* trigonal AlBCO (P3m1, #156), two-dimensional structure, 5L: rev-vdW-DF2 avg. NN distance rNN 1.712 Å, thickness between the outermost atoms 25.37 Å, average interlayer spacing 5.641 Å
* monoclinic Zn5MgO6 (C2, #5), (100) face, 14.5 Å thin film: PBE+D3(BJ) (remark: doubtful: it includes the strain energy of another functional's geometry) surface energy γ 1.28 J/m2
* Mg3MnTe4 (P-4m2), Sb substituting for Mn, 1 in 4: GGA-PBE M_tot per cell 3.997 Bohr magnetons, maximum local spin moment 4.184 Bohr magnetons
* rhombohedral Ga2AsSb (R3m, #160), neutral missing antimony atom (V_Sb) (site 1 of 2), 32-atom simulation cell: GGA-PBEsol mean outward relaxation of the nearest neighbours around the defect -0.318 Å, maximum host-atom displacement 0.528 Å
* FeNi3, (111) slab, t ≈ 8 Å, outermost Ni atoms replaced with Pt: optB88-vdW electronic density of states near the Fermi level (within about 0.2 eV) 0.857 states/eV per atom, maximum local spin moment 2.878 Bohr magnetons
* Pt (Fm-3m): GGA-PBE isotropic shear modulus μ (Hill approximation) 55.36 GPa, polycrystalline Young's modulus (Hill) 154.6 GPa, elastic modulus C11 306.6 GPa, elastic modulus C12 220.6 GPa, elastic modulus C44 65.57 GPa, isotropic Poisson ratio (VRH) 0.397 [measured: shear modulus = 61 GPa (fcc, commercial purity), Young's modulus = 166 GPa (fcc), C11 = 346.7 GPa (cubic, single crystal), C12 = 250.7 GPa (fcc, 298 K), C44 = 73.4 GPa (single crystal, 300 K, inelastic X-ray scattering), Poisson's ratio = 0.38 (polycrystal, 295 K)]
* rhombohedral TaHfC2 (R-3m, #166), chlorine at the carbon position (Cl_C), doped with 25% chlorine: LDA unit-cell edge length a 3.189 Å, c 17.91 Å, relative variation of the volume per atom 15.81 %
* o-HfO2 (Pca21, #29): LDA theoretical electronic band gap 4.36 eV [measured: HfO2 (amorphous): band gap = 5.7 eV (electron energy loss spectroscopy)]
* α-Fe: RPBE electronic density of states near the Fermi level (within about 0.2 eV) 0.913 states/eV per atom, average Fermi velocity 4.188 10⁵ m/s, DOS spin polarization near EF 47.49 %, maximum local spin moment 2.164 Bohr magnetons [measured: ordered moment = 2.18 μB (for Fe, net of 3d and 4s parts, neutron diffraction)]
* rhombohedral Ti2Mg4SiGeO12 (R3, #146): LDA hole eff. mass (directional harmonic avg.) 1.627 m_e
* trigonal AlScN2 (P3m1, #156), (11-20) face, 6.7 Å thin film: revPBE conduction band minimum below the vacuum level 1.57 eV
* Ag (Fm-3m), Co substituting for Ag, 1 in 27: vdW-DF-cx (remark: doubtful) electronic density of states near the Fermi level (within about 0.4 eV) 0.405 states/eV per atom
* trigonal Al2NP (P3m1, #156), silicon at the phosphorus position (Si_P), site fraction 1/9: r²SCAN unit-cell edge length a 3.445 Å, c 5.822 Å, average distance from the dopant site to its 4 nearest neighbors 2.324 Å, relative variation of the volume per atom 0.110 %
* Ti2AlN (P63/mmc): GGA-PBEsol unit-cell edge length a 2.966 Å, c 13.53 Å [measured: a = 2.991 Å (hexagonal H phase)]
* B2 AlRh: revTPSS theoretical electronic band gap 0.00 eV
* GaAlO3 (R-3): HSE06@PBE theoretical electronic band gap 5.47 eV [measured: GaAlO3 (alloy, R-3c): band gap = 6.45 eV (film, XPS energy-loss onset)]
* tetragonal In (I4/mmm, #139), (100) face, 10.1 Å thin film: rev-vdW-DF2 vacuum work function 3.90 eV [measured: In (I4/mmm): work function = 4.2 eV]
* cubic Ni (Fm-3m, #225): GGA-PBEsol cell volume per atom 10.4 Å³/atom [measured: volume = 10.94 Å³/atom (diffraction)]
* orthorhombic MoSnW2S8 (Pmm2, #25): r2SCAN+D3(BJ)-ATM cell volume per atom 19.4 Å³/atom
* trigonal MoCrCN (P3m1, #156), (11-20) face, 5.6 Å thin film: vdW-DF-cx (remark: doubtful: it includes the strain energy of another functional's geometry) surface energy γ 2.96 J/m2
* ScBS3 (I-4m2), Be substituting for B, 1 in 5: LDA (remark: doubtful) electronic density of states near the Fermi level (within about 0.4 eV) 0.296 states/eV per atom
* rhombohedral ZrHf5N8 (R-3m, #166): PET-OMat-S (machine-learned potential) formation energy per atom -1.70 eV per atom
* antifluorite Mg2Ge, indium at the germanium position (In_Ge), site fraction 1/8: HSEsol (remark: doubtful) M_tot per cell 0.250 Bohr magnetons, maximum local spin moment 0.046 Bohr magnetons
* hexagonal Ni2HfSb (P63/mmc, #194), (10-10) face, 10.8 Å thin film: GGA-PBEsol surface energy γ 2.30 J/m2